First-principles data

compound & space group & case & theory & remark & result & experimental value \\
\hline
ZrSSe & - & sheet, +0.8% biaxial strain in its plane & WC & - & hole mass (harmonic mean over directions) 0.197 m_e; energy relative to the unstrained cell 1.046 meV/atom; mean in-plane stress, positive in tension 0.686 N/m & - \\
BaSrCl₄ & P4/mmm & - & TPSS & doubtful & hole mass (harmonic mean over directions) 1.166 m_e & - \\
Tl2LiSbI6 & Fm-3m & - & LDA & doubtful & hole mass (harmonic mean over directions) 1.033 m_e & - \\
tetragonal ZrOS & - & (001)-plane biaxial strain: +0.75% & LDA & - & hole mass (harmonic mean over directions) 0.434 m_e; energy relative to the unstrained cell 1.690 meV/atom; mean in-plane stress, positive in tension 2.685 GPa & - \\
Ga₃AlP₂Sb₂ & Amm2 & - & PBEsol & doubtful: the gap is so narrow that the bands may be inverted & hole mass (harmonic mean over directions) 0.087 m_e & - \\
chalcopyrite MgGeP₂ & - & - & PBE & - & hole mass (harmonic mean over directions) 0.270 m_e & - \\
MgCd4Se2Te3 & I-4m2 & - & PBEsol & - & hole mass (harmonic mean over directions) 0.190 m_e & - \\
Ga₃AlO₆ & Cm & +3% [100]/[010] shear strain & PBEsol & - & hole mass (harmonic mean over directions) 2.992 m_e; energy relative to the unstrained cell 2.661 meV/atom; shear stress 2.781 GPa & - \\
Ba3ZrTi2O9 & Pmm2 & +2% uniaxial strain along [001] & r2SCAN & doubtful & hole mass (harmonic mean over directions) 1.395 m_e & - \\
Al₈Te₂Se₃S₃ & Cm & (100)-plane biaxial strain: -1.5% & rev-vdW-DF2 & - & hole mass (harmonic mean over directions) 0.364 m_e; energy relative to the unstrained cell 3.947 meV/atom; mean in-plane stress, positive in tension -1.670 GPa & - \\
YLuAl₂O₆ & P3̄m1 & ε_[0001] = +1.2%, uniaxial & SCAN & - & hole mass (harmonic mean over directions) 1.292 m_e; energy relative to the unstrained cell 0.850 meV/atom; uniaxial stress, positive in tension 2.119 GPa & - \\
Y₂Sc₃GaN₆ & Cm & - & rev-vdW-DF2 & - & hole mass (harmonic mean over directions) 0.515 m_e & - \\
InGa2Al2As5 & Cm & - & PBE & - & hole mass (harmonic mean over directions) 0.102 m_e & - \\
SnAl₂HfO₆ & P4/mmm & - & PBE & doubtful & hole mass (harmonic mean over directions) 0.393 m_e & - \\
Cs₂S₃ & Cmc2₁ & +3.6% [010]/[001] shear strain & PW91 & - & hole mass (harmonic mean over directions) 3.394 m_e; energy relative to the unstrained cell 0.964 meV/atom; shear stress 0.242 GPa & - \\
GaAl₄P₅ & Imm2 & ε_[010] = +0.5%, uniaxial & LAK & - & hole mass (harmonic mean over directions) 0.363 m_e & - \\
Sc3In2N5 & R-3m & - & PBE & - & hole mass (harmonic mean over directions) 0.409 m_e & - \\
InGa6AlN8 & Cm & +3% uniaxial strain along [100] & PBEsol & - & hole mass (harmonic mean over directions) 0.498 m_e; energy relative to the unstrained cell 9.426 meV/atom; uniaxial stress, positive in tension 8.710 GPa & - \\
HfSiC₂ & P6₃mc & - & PBEsol & - & hole mass (harmonic mean over directions) 0.359 m_e & - \\
Ba₃HfZrO₇ & I4mm & - & PBEsol & - & hole mass (harmonic mean over directions) 1.341 m_e & - \\
Na₄SSe & P4/mmm & (001)-plane biaxial strain: -2% & PBEsol & doubtful & hole mass (harmonic mean over directions) 1.488 m_e & - \\
Pb₂TiSiO₆ & P4/mmm & - & PBE & - & hole mass (harmonic mean over directions) 0.432 m_e & - \\
KScAg₄O₄ & I4̄m2 & external pressure of 5 GPa & mBJ & - & hole mass (harmonic mean over directions) 1.883 m_e & - \\
3R-WS₂ & R3m & (0001) in-plane biaxial strain of -2.25%, no out-of-plane cell relaxation & r²SCAN+D3(BJ) & - & hole mass (harmonic mean over directions) 0.710 m_e; energy relative to the unstrained cell 18.92 meV/atom; mean in-plane stress, positive in tension -7.859 GPa & WS2 (single layer, P63/mmc): hole mass = 0.4 m_e (monolayer, film, 110 K, ARPES) \\